rhombohedral Al$_{3}$FeO$_{6}$ (space group R3, rhombohedral) by Slack's formula on r2SCAN+U's elastic constants -> Slack-model lattice thermal conductivity κ$_{L}$ at room temperature 33.7 W m⁻¹ K⁻¹
CABB double perovskite by r2SCAN+rVV10 -> net magnetic moment μ 0.00 μB per atom
orthorhombic SnMgSeBr$_{2}$ (space group Cmcm, orthorhombic) by hybrid DFT (HSE06) -> computed smallest valence-to-conduction band separation at the same k-point 3.16 eV
orthorhombic CrPO$_{4}$ (chromium(III) phosphate) (space group Cmmm, orthorhombic) by r2SCAN+U -> modulus of rigidity 166 GPa, Young's modulus E 414 GPa
hexagonal EuLaRbF$_{6}$ (space group P$\bar{6}$, hexagonal) by DFT (r2SCAN) -> mass per unit volume 5.70 g/cc, formation energy with respect to competing phases 4 meV atom⁻¹, cohesive energy per atom 5.38 eV atom⁻¹
cubic PbMnPd$_{2}$ (space group Fm$\bar{3}$m, cubic) by DFT (r2SCAN) -> highest magnetic moment on any atom 4.29 μB, μ$_{0M}$ 0.76 T, spin polarization ratio at the Fermi energy (absolute value) 3 %, E(lowest non-FM order) − E(FM) 5 meV per magnetic atom
vacancy-ordered double perovskite cesium hexabromotellurate by DFT (r2SCAN) -> electronic dielectric permittivity ε$_{el}$ (r2SCAN meta-GGA) 3.96
rhombohedral TlAl(SO$_{4}$)$_{2}$ (aluminum thallium sulfate) (space group R$\bar{3}$m, rhombohedral) by r2SCAN+rVV10 -> computed VBM–CBM gap 4.66 eV
orthorhombic RuP$_{4}$H$_{4}$ (space group I222, orthorhombic) by DFT (r2SCAN) -> atomic volume 12.1 Å^3/atom
cubic CaZrF6 (space group Fm-3m) by DFT (PBE) -> net magnetic moment μ 0.00 μB per atom
triclinic LiClO$_{4}$ (lithium perchlorate) (space group P$\bar{1}$, triclinic) by DFT (r2SCAN) -> atomic volume 12.3 Å^3/atom; vs measured: LiClO4 (Pnma): volume 12.05 Å³/atom (diffraction)
tetragonal NiCsO$_{2}$ (space group I$\bar{4}$2d, tetragonal), start: r²SCAN by DFT (r2SCAN) -> starting DFT (r2SCAN) gap for G0W0 1.08 eV
rhombohedral MnCo$_{3}$Li$_{2}$O$_{8}$ (space group R$\bar{3}$m, rhombohedral) by r2SCAN+U -> enthalpy of formation -1.61 eV atom⁻¹
cubic CdLiSb (space group F$\bar{4}$3m, cubic) by hybrid DFT (HSE06) -> computed VBM–CBM gap 0.69 eV
monoclinic RuNaO$_{3}$ (space group C2/m, monoclinic) by r2SCAN+rVV10 -> highest magnetic moment on any atom 1.37 μB, μ$_{0M}$ 0.00 T
tetragonal ZrMgLi$_{2}$O$_{4}$ (space group I$\bar{4}$m2, tetragonal) by hybrid DFT (HSE06) -> computed VBM–CBM gap 4.71 eV
monoclinic Ba$_{2}$P$_{2}$O$_{7}$ (barium diphosphate) (space group C2/m, monoclinic) by DFT (PBE) -> computed smallest valence-to-conduction band separation at the same k-point 4.90 eV
tetragonal PtIrMn$_{2}$ (space group P4/mmm, tetragonal) by DFT (r2SCAN) -> atomic volume 14.2 Å^3/atom
orthorhombic Rb$_{2}$SnO$_{3}$ (rubidium stannate) (space group Cmcm, orthorhombic) by hybrid DFT (HSE06) -> computed VBM–CBM gap 4.01 eV
trigonal PtIrRh (space group P3m1, trigonal) by DFT (r2SCAN) -> mass per unit volume 18.80 g/cc, formation energy with respect to competing phases 17 meV atom⁻¹, cohesive energy per atom 6.10 eV atom⁻¹, electronic DOS g(E$_{F}$) 1.26 per eV per atom
LuYZr2N4 (space group P4/mmm) by DFT (r2SCAN) -> mass per unit volume 8.11 g/cc, cohesive energy per atom 6.84 eV atom⁻¹, electronic DOS g(E$_{F}$) 0.21 per eV per atom
trigonal PtZnSeO$_{6}$ (space group P312, trigonal) by DFT (r2SCAN) -> mass per unit volume 7.60 g/cc, formation energy with respect to competing phases 71 meV atom⁻¹, cohesive energy per atom 3.80 eV atom⁻¹
BeCrCl4 (space group I4/mcm) by r2SCAN+U+rVV10 -> mass per unit volume 2.09 g/cc, formation energy with respect to competing phases 72 meV atom⁻¹
tetragonal CdCeF$_{6}$ (space group P4$_{2}$/m, tetragonal) by r2SCAN+rVV10 -> net magnetic moment μ 0.00 μB per atom